Computed values

compound, space group, system, lab value, theory, remark, result
AuAg₂Zn, No. 139, keeping the AuCu₂Zn lattice, -, GGA-PBEsol, -, electronic DOS in a window of about ±0.2 eV centered on the Fermi energy 0.249 states/eV per atom; Fermi velocity averaged over the Fermi surface 13.08 10⁵ m/s; polarization-averaged intraband plasma energy 9.326 eV; basal-plane Drude plasma energy ħω_p 9.136 eV; Drude plasma energy ħω_p along the c axis 9.695 eV; ρ × λ (directional average) 7.600 10⁻¹⁶ Ω m²
Ba₃Ti₂O₇, No. 139, -, -, HSE, -, E_f -3.2 eV atom⁻¹
CaF₂, No. 225, -, volume 13.58 Å³/atom (diffraction), SevenNet-l3i5 (machine-learned potential), -, mean atomic volume 14 A^3/atom
FeIr₂Rh₂, No. 8, -, -, HISS, not the ground state, mean atomic volume 14 A^3/atom
Pd₃Au, No. 139, at 2 gigapascals, -, GGA-PBEsol, -, wavenumber of the lowest-lying optical phonon at the Brillouin zone centre (negative if imaginary) 131.5 cm^-1
CaMg₃H₄N₄, No. 3, -, -, GGA-PBEsol, -, mean atomic volume 10 A^3/atom
Ca₂MgN₆C₆O₆, No. 148, -, -, optB88-vdW, -, E_f -1.4 eV atom⁻¹
Ba₃LaY₃O₉, No. 146, -, -, r²SCAN, -, mean atomic volume 18 A^3/atom